Simulation summary

Within rev-vdW-DF2, VGe2As (#160) is found to have a volume per atom of 18.7 Å3/atom.

Within GFN1-xTB (tight binding), Ga2AlP3 (#9) (uniaxial strain ε = +1.5% along [001]) is found to have a volume per atom of 22.3 Å3/atom.

Within PET-OMat-S (machine-learned potential), MnFePd3Ni3 (#115) ((100) plane strained biaxially by -2.4%) is found to have a volume per atom of 12.8 Å3/atom.

CuAuSn8 (C222) was studied in PBEsol, where its volume per atom equals 25.6 Å3/atom.

When IrSi (Pnma) is measured, the volume is 13.99 Å³/atom (diffraction). Within PET-OMat-S (machine-learned potential), orthorhombic IrSi is found to have a volume per atom of 14.5 Å3/atom.

antiperovskite Ni3GaN was studied in MACE-MPA-0 (machine-learned potential), where its volume per atom equals 10.9 Å3/atom.

Within PBEsol, Pt4S5Se3 (#8) is found to have a volume per atom of 21.6 Å3/atom.

Within GFN1-xTB (tight binding), AlB3N4 (#44) (at 3 gigapascals) is found to have a volume per atom of 9.9 Å3/atom.

In experiments on HfO2 (P21/c), the volume is 11.53 Å³/atom (diffraction). HfO2 (Pbcn) was studied in PBEsol, where its volume per atom equals 12.0 Å3/atom.

Within LDA, Y2Ga5N7 (#166) is found to have a volume per atom of 10.6 Å3/atom.

CrPdOSe (#6) (uniaxial strain ε = +1.6% along [001]) was studied in LDA, where its volume per atom equals 13.5 Å3/atom.

CaZn3O4 (#42) (I-42m ordering) was studied in r²SCAN, where its volume per atom equals 13.1 Å3/atom.